DFT (r2SCAN) run on Ga1 Pt1 Zn2 [No. 194] finished: formation energy per atom = -0.47 eV per atom
DFT (r2SCAN) run on L12 FePt3 [No. 221] finished: mean E_vac for a set of vacancies = 1.23 eV
DFT (r2SCAN) run on DyMgPd [P-62m] finished: formation energy per atom = -0.70 eV per atom
r2SCAN+rVV10, averaged at 300 K run on Sr2CaTi3O9 [P4/mmm] finished: average hole effective mass = 1.85 m_e
r2SCAN+U run on shcherbinaite (vanadium pentoxide) finished: Li intercalation capacity = 142 mAh/g
DFT (r2SCAN) run on Al9 Cu2 Sr1 [No. 141], (312) face finished: surface energy σ = 0.87 J/m^2
DFT (r2SCAN) run on Ba17 Cr12 Ga1 S36 [No. 1], (011) face (remark: may be polar) finished: surface energy σ = 0.64 J/m^2
DFT (r2SCAN) run on KAg2In3 [Cmcm], (110) surface finished: surface energy σ = 0.50 J/m^2
DFT (r2SCAN) run on Zr2Zn3Ga3 [Pmmm] finished: K_0 = 113 GPa
r2SCAN+U run on Li4 O10 Ti2 V3 [No. 2] finished: D_calc = 3.97 g/cm³, energy relative to competing phases = 29 meV atom⁻¹
DFT (r2SCAN) run on C4 Fe1 K2 O4 [No. 70], (001) face, NM calculation finished: ionization potential (IP) = 4.22 eV
DFT (r2SCAN) run on BaY2Si2O7F2 [P-1] finished: volume = 13.4 Å³/atom [expt.: volume 13.37 Å³/atom (293 K, diffraction)]
DFT (r2SCAN) run on C1 Sc4 Si8 Tc6 [No. 1], NM calculation finished: D_calc = 6.12 g/cm³, energy of cohesion = 5.89 eV per atom, electronic density of states at the Fermi level N(E_F) = 0.261 per eV per atom
DFT (r2SCAN) run on B2 Ce1 Os3 [No. 191] finished: D_calc = 15.11 g/cm³, energy relative to competing phases = 42 meV atom⁻¹, energy of cohesion = 7.19 eV per atom, electronic density of states at the Fermi level N(E_F) = 0.68 per eV per atom
DFT (r2SCAN) run on Fe4 Mg1 Mn4 O24 Sr7 [No. 160] finished: net magnetization = 0.55 Bohr magnetons per atom
r2SCAN+rVV10 run on As1 Se3 Tl1 [No. 160] finished: volume = 24.7 Å³/atom